| formula | symmetry | system | theory | remark | average volume per atom [A^3/atom] | measured |
|---|---|---|---|---|---|---|
| ScZrC2 | R-3m, no. 166 | - | SevenNet-0 (machine-learned potential) | - | 13.2 | - |
| CdHgTe2 | R3m, no. 160 | - | Stillinger-Weber (force field) | - | 33.8 | - |
| LaAuAl3 | I4mm | - | BLYP | - | 22.3 | - |
| Cd2PCl | R3m, no. 160 | +1.6% biaxial strain in the (0001) plane | PET-OMat-S (machine-learned potential) | - | 30.0 | - |
| ReO3 | P6_322, no. 182 | +1.5% biaxial strain in the (0001) plane | PBE | - | 11.7 | unstrained ReO3 (Pm-3m): volume = 13.02 Å³/atom (diffraction) |
| Ca2NbWO6 | P4/m, no. 83 | at 8 GPa | PBE | - | 11.9 | - |
| CoCdCr4O8 | F-43m | - | PBEsol | not the ground state | 10.8 | - |
| 2H-Ag | - | -1% biaxial strain in the (0001) plane | PET-OMat-S (machine-learned potential) | - | 17.7 | unstrained Ag (P63/mmc): volume = 17.81 Å³/atom (diffraction) |
| SbTiNbO6 | P-1, no. 2 | -1% biaxial strain in the (001) plane | r2SCAN | - | 12.1 | - |
| Hf3NbTi2C6 | C2/m, no. 12 | +1% biaxial strain in the (001) plane | PET-MAD-S 1.6 (machine-learned potential) | - | 11.7 | - |
| ScNbSe4 | P-6m2, no. 187 | -1.2% biaxial strain in the (0001) plane | PBE+D3(BJ) | - | 21.8 | - |
| WMoO5 | C2/m, no. 12 | C2/m order with 71% unlike pairs | PET-OMat-S (machine-learned potential) | - | 14.2 | - |
| cubic GaP | - | - | PBEsol+D3(BJ) | - | 19.6 | volume = 20.24 Å³/atom (diffraction) |
| W2MoO9 | P-3m1 | +1.5% uniaxial strain along [0001] | PBEsol | - | 13.7 | - |
| Sr2FeVO6 | P4/mmm, no. 123 | - | PET-OMat-S (machine-learned potential) | - | 12.1 | - |
| Sn4C3Ge | R3m, no. 160 | - | LDA | - | 17.7 | - |